Simulation summary

| compound | space group | experimental value | functional | result |
|---|---|---|---|---|
| CdZn4Te5 | I-4m2, No. 119 | - | hybrid DFT (HSE06) | computed minimum direct band gap 2.08 eV |
| GaTaO4 | Pnc2 | GaTaO4 (P2/c): band gap = 4.61 eV (powder, diffuse reflectance) | hybrid DFT (HSE06) | computed minimum direct band gap 5.28 eV; computed band gap in the presence of spin-orbit coupling 5.10 eV; mass per unit volume 8.20 g/cm^3; energy relative to the most stable decomposition products 36 meV atom⁻¹ |
| Ag2HgSiSe2S2 | C2 | - | hybrid DFT (HSE06) | computed minimum direct band gap 1.54 eV |
| YbPSe3 | R-3, No. 148 | - | hybrid DFT (HSE06) | computed minimum direct band gap 1.39 eV |
| K2AgP | Cmcm, No. 63 | - | hybrid DFT (HSE06) | computed minimum direct band gap 1.94 eV |
| NaLuCu6O8 | Pm-3, No. 200 | - | r2SCAN+U | computed minimum direct band gap 1.20 eV |
| ScCrVSe4 | Cm, No. 8 | - | hybrid DFT (HSE06) | computed minimum direct band gap 1.48 eV |
| pyrochlore-type lanthanum zirconate | - | - | DFT (r2SCAN) | computed minimum direct band gap 4.55 eV |
| CaMg2Al2N4 | Cm | - | hybrid DFT (HSE06) | computed minimum direct band gap 3.52 eV; mass per unit volume 3.08 g/cm^3; energy relative to the most stable decomposition products 7 meV atom⁻¹ |
| Ti3W2O12 | Pbcn, No. 60 | - | r2SCANh | computed minimum direct band gap 3.68 eV; computed band gap in the presence of spin-orbit coupling 3.55 eV; mass per unit volume 4.21 g/cm^3; energy relative to the most stable decomposition products 111 meV atom⁻¹ |
| CuZn2InSe4 | I-42m | - | hybrid DFT (HSE06) | computed minimum direct band gap 1.44 eV |
| BeZnSn2As4 | I-42m, No. 121 | - | hybrid DFT (HSE06) | computed minimum direct band gap 0.94 eV; computed band gap in the presence of spin-orbit coupling 0.70 eV; mass per unit volume 5.35 g/cm^3; energy relative to the most stable decomposition products 4 meV atom⁻¹ |